According to r²SCAN+D3(BJ), rhombohedral ordered Hg0.4Zn0.6Se0.8Te0.2 (space group R3m) has a mean atomic volume of 26 Å^3/atom.

According to PET-OMat-S (machine-learned potential), hexagonal Ti6RhTe2 (space group P-62m) has a mean atomic volume of 18 Å^3/atom.

According to PBEsol, ScRhZn2Cd2 (space group Imm2) has a mean atomic volume of 16 Å^3/atom.

Experimentally, unstrained PdSe2 (Pbca) has a volume of 21.20 Å³/atom (diffraction). At the optPBE-vdW level, orthorhombic palladium diselenide (space group Pbca) (uniaxial strain ε = -2% along [100]) shows a mean atomic volume of 21 Å^3/atom.

As measured, unstrained Mg2SiO4 (Pnma) has a volume of 10.37 Å³/atom (diffraction). At the PBEsol level, trigonal magnesium orthosilicate (space group P-3m1) (uniaxial strain ε = -2.4% along [1-100]) shows a mean atomic volume of 10 Å^3/atom.

According to r²SCAN, tetragonal GdGaAl3 (space group I4mm) has a mean atomic volume of 19 Å^3/atom.

According to MACE-MPA-0 (machine-learned potential), orthorhombic NbTa2Ge2Si4 (space group C222) has a mean atomic volume of 15 Å^3/atom.

According to r²SCAN, orthorhombic Ti2TaMoSi4 (space group Pmm2) has a mean atomic volume of 15 Å^3/atom.